Calculations on the Mg-Pt-Ga-Pb compound Mg4Pt2GaPb in P-6m2 with DFT (r2SCAN) yield an average volume per atom of 19.2 Å³ per atom.
Calculations on ThSi2-type yttrium disilicide ((110) biaxial strain, ε = -0.5%) with DFT (PBEsol) yield an average volume per atom of 18.6 Å³ per atom. In the lab, unstrained YSi2 (P6/mmm) shows a volume of 17.71 Å³/atom (diffraction).
With DFT-LDA, we obtain for the Re-Ni compound ReNi7 in Fm-3m (remark: doubtful) an average volume per atom of 10.6 Å³ per atom.
Calculations on Ba2LaCo3O7 in P1 with PBE+U yield an average volume per atom of 14.3 Å³ per atom.
Calculations on NiAs-type aluminum monophosphide in P6_3/mmc ((11-20) biaxial strain, ε = -1.5%) with PET-OMAD-S (machine-learned potential) yield an average volume per atom of 15.6 Å³ per atom.
With HSE06+D3(BJ), we obtain for Ti2NbSnS8 in P2/m an average volume per atom of 18.9 Å³ per atom.
Calculations on ordered SnSe0.75S0.25 in C2 with DFT (r2SCAN) yield an average volume per atom of 27.8 Å³ per atom.
Calculations on Rb2Cd2PBi in P4mm with DFT (PBEsol) yield an average volume per atom of 30.8 Å³ per atom.
With r2SCAN+rVV10, we obtain for lead arsenide (PbAs) in C2/m an average volume per atom of 30.0 Å³ per atom.
With DFT (r2SCAN), we obtain for TiCaN2O8 in C2/m an average volume per atom of 10.8 Å³ per atom.
Calculations on the Ti-Ta-Mo compound TiTa2Mo6 in P-31m with SevenNet-0 (machine-learned potential) yield an average volume per atom of 16.5 Å³ per atom.
Calculations on Y4CSn2 in I4/mmm with DFT (r2SCAN) yield an average volume per atom of 26.1 Å³ per atom.
Calculations on Ca3IrO6 in Fm-3m with DFT (PBEsol) (remark: doubtful) yield an average volume per atom of 13.3 Å³ per atom.
With DFT (r2SCAN), we obtain for Zn2Pb4Se5Te in P-3m1 an average volume per atom of 26.5 Å³ per atom.
With PET-OMat-S (machine-learned potential), we obtain for CoPtPdSi3 in P4mm (at 15 GPa) an average volume per atom of 12.3 Å³ per atom.
Calculations on Sn2ZrS4Se2 in Cm with r2SCAN+D3(BJ) yield an average volume per atom of 24.3 Å³ per atom.
Calculations on elemental bismuth in Pnma (pressurized to 6 GPa) with PET-OMAD-S (machine-learned potential) yield an average volume per atom of 27.5 Å³ per atom. In the lab, Bi (R-3m) at ambient pressure shows a volume of 35.38 Å³/atom (diffraction).
Calculations on the Hf-Mn-Li compound HfMn3Li8 in P3m1 with MACE-MPA-0 (machine-learned potential) (remark: not the ground state) yield an average volume per atom of 15.9 Å³ per atom.
With DFT (r2SCAN), we obtain for the Ru-Co-Ni-Al compound RuCo4NiAl2 in R-3m an average volume per atom of 11.8 Å³ per atom.
With DFT (r2SCAN), we obtain for barium strontium rhodium oxide (BaSrRh2O6) in P3m1 ((0001) biaxial strain, ε = +3.6%) an average volume per atom of 15.0 Å³ per atom.
With DFT (PBEsol), we obtain for wurtzite-stannite Cu2CdGeS4 in Pmn21 (+0.8% uniaxial strain along [001]) an average volume per atom of 19.5 Å³ per atom. Experimentally, unstrained Cu2CdGeS4 (Pmn21) has a volume of 19.85 Å³/atom (diffraction).
With PET-OMat-S (machine-learned potential), we obtain for the Ta-Ir-Rh compound Ta2Ir5Rh in Amm2 an average volume per atom of 15.0 Å³ per atom.
Calculations on caesium diuranate in C2/m ((001) biaxial strain, ε = +0.75%) with r2SCAN+D3(BJ) yield an average volume per atom of 19.7 Å³ per atom.
Calculations on the Zr-Ru-Co compound Zr5Ru4Co in P4/mmm (pressurized to 6 GPa) with PET-MAD-S 1.6 (machine-learned potential) yield an average volume per atom of 16.5 Å³ per atom.